{"formula": "SrLaBi", "sg": "Imm2", "xc": "r2SCAN", "volume per atom [Å^3/atom]": 36.7}
{"formula": "rock-salt TiN", "sg": "Fm-3m", "case": "at 7.5 GPa", "xc": "PBE", "volume per atom [Å^3/atom]": 9.4, "experimental value": "TiN (Fm-3m) at ambient pressure: volume = 9.51 Å³/atom (diffraction)"}
{"formula": "B2NP", "sg": "P3m1", "case": "at 1.5 GPa", "xc": "GFN1-xTB (tight binding)", "volume per atom [Å^3/atom]": 8.9}
{"formula": "lead metatantalate", "sg": "P-31m", "xc": "PBEsol", "volume per atom [Å^3/atom]": 14.4}
{"formula": "breithauptite (NiSb)", "sg": "P63/mmc", "case": "at 10 GPa", "xc": "WC", "volume per atom [Å^3/atom]": 15.9, "experimental value": "NiSb (P63/mmc) at ambient pressure: volume = 17.22 Å³/atom (diffraction)"}
{"formula": "gold", "sg": "Fm-3m", "xc": "PBE", "volume per atom [Å^3/atom]": 17.9, "experimental value": "volume = 16.88 Å³/atom (293 K, diffraction)"}
{"formula": "smithsonite (ZnCO3)", "sg": "R-3c", "xc": "PBEsol", "volume per atom [Å^3/atom]": 9.3, "experimental value": "volume = 9.39 Å³/atom (diffraction)"}
{"formula": "fluorite cerium(IV) oxide", "xc": "SevenNet-0 (machine-learned potential)", "volume per atom [Å^3/atom]": 13.6, "experimental value": "volume = 13.18 Å³/atom (298 K, diffraction)"}
{"formula": "TaGaN2", "sg": "P3m1", "xc": "MACE-MPA-0 (machine-learned potential)", "volume per atom [Å^3/atom]": 12.5}
{"formula": "tantalum metal", "sg": "Im-3m", "xc": "optB88-vdW", "volume per atom [Å^3/atom]": 18.2, "experimental value": "volume = 18.06 Å³/atom (diffraction)"}
{"formula": "cubic cadmium(II) telluride", "case": "+2% biaxial strain in the (001) plane", "xc": "PBEsol", "volume per atom [Å^3/atom]": 34.6, "experimental value": "unstrained CdTe (F-43m): volume = 34.01 Å³/atom (diffraction)"}
{"formula": "HfTaNb2N4", "sg": "P4mm", "xc": "r2SCAN", "volume per atom [Å^3/atom]": 10.9}
{"formula": "In2GaAs3", "sg": "P-3m1", "xc": "PBEsol", "volume per atom [Å^3/atom]": 21.3}
{"formula": "hcp yttrium", "sg": "P63/mmc", "case": "+1.5% biaxial strain in the (11-20) plane", "xc": "r2SCAN", "volume per atom [Å^3/atom]": 34.2, "experimental value": "unstrained Y (P63/mmc): volume = 33.01 Å³/atom (diffraction)"}
{"formula": "MgBe", "sg": "Pmma", "xc": "PBEsol", "volume per atom [Å^3/atom]": 14.6}
{"formula": "Al2AsP", "sg": "R-3m", "xc": "r2SCAN", "volume per atom [Å^3/atom]": 17.1}
{"formula": "calcium difluoride", "sg": "Fm-3m", "xc": "PET-OMat-S (machine-learned potential)", "volume per atom [Å^3/atom]": 14.0, "experimental value": "volume = 13.58 Å³/atom (diffraction)"}
{"formula": "Zr3CN", "sg": "R3m", "xc": "PBEsol", "volume per atom [Å^3/atom]": 14.7}
{"formula": "Li2PdH2", "sg": "I4/mmm", "xc": "PBEsol", "volume per atom [Å^3/atom]": 9.6}
{"formula": "YTiGa", "sg": "P4/nmm", "xc": "LDA", "volume per atom [Å^3/atom]": 20.2}
{"formula": "cubic zirconium monocarbide", "xc": "PBEsol", "volume per atom [Å^3/atom]": 12.7, "experimental value": "volume = 12.98 Å³/atom (298 K, diffraction)"}
{"formula": "L11 PtCu", "sg": "R-3m", "case": "+1% biaxial strain in the (0001) plane", "xc": "r2SCAN", "volume per atom [Å^3/atom]": 13.8}
{"formula": "ScAlN2", "sg": "P-4m2", "case": "-1% biaxial strain in the (001) plane", "xc": "PET-OMAD-S (machine-learned potential)", "volume per atom [Å^3/atom]": 12.2}
{"formula": "CaPb3Se4", "sg": "Pm-3m", "xc": "PET-OMAD-S (machine-learned potential)", "volume per atom [Å^3/atom]": 27.8}
{"formula": "β-cristobalite-type germanium oxide", "sg": "I-42d", "xc": "PBE", "volume per atom [Å^3/atom]": 16.8, "experimental value": "GeO2 (P42/mnm): volume = 9.22 Å³/atom (diffraction)"}
{"formula": "D022 niobium trialuminide", "case": "at 10 GPa", "xc": "PET-MAD-S 1.6 (machine-learned potential)", "volume per atom [Å^3/atom]": 14.7}
{"formula": "cubic barium difluoride", "sg": "Fm-3m", "case": "at 4 GPa", "xc": "r2SCAN", "volume per atom [Å^3/atom]": 18.8, "experimental value": "BaF2 (Fm-3m) at ambient pressure: volume = 19.86 Å³/atom (diffraction)"}
{"formula": "ZrSiC2", "sg": "P3m1", "xc": "WC", "volume per atom [Å^3/atom]": 13.4}
{"formula": "NiAs-type magnesium sulphide", "sg": "P63/mmc", "xc": "PET-OMat-S (machine-learned potential)", "volume per atom [Å^3/atom]": 18.0, "experimental value": "MgS (Fm-3m): volume = 17.61 Å³/atom (diffraction)"}
{"formula": "anatase titania", "sg": "I41/amd", "case": "+2% biaxial strain in the (001) plane", "xc": "GFN1-xTB (tight binding)", "volume per atom [Å^3/atom]": 10.3, "experimental value": "unstrained TiO2 (I41/amd): volume = 11.36 Å³/atom (diffraction)"}
{"formula": "Mo2IrCu", "sg": "Pmm2", "xc": "r2SCAN", "volume per atom [Å^3/atom]": 14.2}
{"formula": "B3 zinc(II) oxide", "case": "at 5 GPa", "xc": "RPBE", "volume per atom [Å^3/atom]": 12.3, "experimental value": "ZnO (P63mc) at ambient pressure: volume = 11.90 Å³/atom (293 K, diffraction)"}